Simulation summary

At the r²SCAN+U level, tetragonal Fe9Mg3O16 [#122] shows an atomic volume of 10.9 Å³/atom. At the r²SCAN+rVV10 level, triclinic Au2IrSe6W [#1] shows a formation energy per atom of -0.21 eV atom⁻¹. According to HSE06, B6As [Pmna] has a computed minimum direct band gap of 1.79 eV. In the lab, B6As (R-3m) shows a smallest direct gap of 3.46 eV (film, room-temperature spectroscopic ellipsometry). At the HSE06+D3 level, orthorhombic RhS4V [#62] shows a computed minimum direct band gap of 1.33 eV and a density ρ of 4.91 g/cm3. According to r²SCAN, the (10-10) surface of Ca2Si [P-62m] has a WF of 2.44 eV. According to r²SCAN+rVV10, orthorhombic AgNbS4Si [#38] has a density ρ of 4.42 g/cm3, an E_compound − E_competing phases of 121 meV atom⁻¹, a cohesive energy of the solid of 4.61 eV atom⁻¹ and a D(E_F) of 0.19 per eV per atom. At the r²SCAN level, the (221) facet of cubic AlW3 [#223] shows a surface formation energy of 3.39 J/m2. At the r²SCAN level, tetragonal C2CuPa2 [#139] shows a magnetization M of 0.00 μB/atom. At the r²SCAN level, monoclinic O4Sc3 [#9] shows a formation energy per atom of -3.61 eV atom⁻¹. At the r²SCAN level, BaAl2TeO6 [P4mm] shows an atomic volume of 11.4 Å³/atom. At the r²SCAN+U level, monoclinic Ag3NbNiO5 [#13] (remark: the magnetic order is undecided) shows a maximum local magnetic moment of 1.68 Bohr magnetons, a magnetisation μ_0M of 0.00 T and an energy of the lowest non-ferromagnetic order relative to the ferromagnetic state of 0.0 meV per magnetic atom. At the r²SCAN+rVV10 level, Sn4As2Se [I4/mmm] shows a density ρ of 6.27 g/cm3, an E_compound − E_competing phases of 235 meV atom⁻¹, a cohesive energy of the solid of 3.20 eV atom⁻¹ and a D(E_F) of 0.47 per eV per atom. At the r²SCAN, by a search for non-collinear orders level, tetragonal AcLi2O6V2 [#123] shows a net magnetisation with non-collinear spins allowed of 0.00 μB per formula unit. At the r²SCAN level, rhombohedral InPd3Si4 [#166] shows a magnetization M of 0.00 μB/atom. According to r²SCAN+DMFT at 600 K with a fixed double counting, paramagnetic, triclinic Fe4N4Na [#1] has a paramagnetic DMFT band gap of 0.0 eV, a largest DMFT instantaneous local moment m_inst along the spin quantisation axis of 2.15 Bohr magnetons and a largest screened local moment along one axis from paramagnetic DMFT of 0.99 Bohr magnetons. At the HSE06 level, orthorhombic FMoNa3O4 [#62] shows a computed minimum direct band gap of 6.23 eV.